Simulation summary

Task: estimate the PBEsol result for the (001) surface of rock-salt AgCl [Fm-3m] (8.2 Å film).
Answer: electron affinity (EA) 4.4 eV
In experiments on AgCl (Fm-3m), the electron affinity is 3 eV.

Task: estimate the PBEsol result for Nb14MoIn [No. 123].
Answer: D(E) averaged from about 0.4 eV below to about 0.4 eV above EF 1.061 states/eV per atom

Task: estimate the HSE06 result for Ge at the O position (Ge_O) (3-fold site) in monoclinic ZrO2 [No. 14] (1/16 substitution).
Answer: calculated largest eigenvalue gap in the neighborhood of the Fermi level 2.316 eV and calculated electronic gap between occupied and empty levels 1.711 eV
Measurements on undoped ZrO2 (P21/c) find a band gap of 5.5 eV.

Task: estimate the HSE06 result for a neutral missing Ti atom (v_Ti) (site 2 of 3) in Ti3TaAl8 [No. 38] (36-atom cell, chemical potentials of the pure elements) (remark: doubtful: it includes the strain energy of another functional's geometry).
Answer: energy of formation 2.3 eV

Q: What does r2SCAN+D3(BJ) give for a sheet of Hf2S3Se [P21/m] (1 layer)?
A: The electron affinity (EA) is 5.1 eV.

Q: What does r2SCAN give for Pb substituting for Bi in Ti6NbBi [Amm2] (1 in 4)?
A: The length of lattice vector a is 4.515 Å, the cell length b is 6.751 Å, the lattice parameter c is 9.475 Å, the avg. dopant–NN distance (14 neighbors) is 3.104 Å and the relative change in volume per atom is -0.159 %.

Q: What does r2SCAN give for a 2D sheet of Mo5S7SeTe2?
A: The length of lattice vector a is 3.270 Å, the cell length b is 28.11 Å and the z_max − z_min of the atomic positions is 4.011 Å.

Q: What does r2SCAN give for zinc-blende InN?
A: The length of lattice vector a is 4.999 Å.
As measured, it has a = 4.98 Å (3C, 298 K).

Q: What does r2SCAN+SOC give for Ca at the Sr position (Ca_Sr) in Sr3Ta4O12 [No. 204] (1/6 substitution) (remark: doubtful: it includes the strain energy of another functional's geometry)?
A: The substitution energy E_sub is 0.4 eV.

Q: What does r2SCAN+rVV10 give for a neutral Pd-on-Si antisite in SrMgPdSi2 [I-4m2] (25-atom cell, from the pure elements)?
A: The energy of formation is 0.2 eV.

Task: estimate the HSE06 result for In at the Cr position (In_Cr) in Cr3Si [No. 223] (1/24 substitution).
Answer: D(E) averaged from about 0.4 eV below to about 0.4 eV above EF 0.473 states/eV per atom

Task: estimate the r2SCAN result for the Li3SbNi2O6 (010) surface [No. 12] (film thickness 13.4 Å).
Answer: largest single-site spin moment (m_max) 1.665 μB

Q: What does r2SCAN give for Ni at the Zn position (Ni_Zn) in stannite-type Cu2ZnSiTe4 (1/4 substitution)?
A: The substitution energy E_sub is 1.0 eV.

Q: What does HSE06 give for Nb substituting for Mo in MoNi5 [F-43m] (1 in 4)?
A: The substitution energy E_sub is -1.9 eV.

Task: estimate the r2SCAN+SOC result for the WMo (100) surface [No. 129] (film thickness 11.1 Å).
Answer: electron work function 4.7 eV

Q: What does r2SCAN give for a neutral missing O atom (v_O) (site 2 of 2) in Y2MnSnO6 [No. 146] (supercell of 40 atoms)?
A: The total spin magnetic moment of the cell is 20 μB and the largest single-site spin moment (m_max) is 4.311 μB.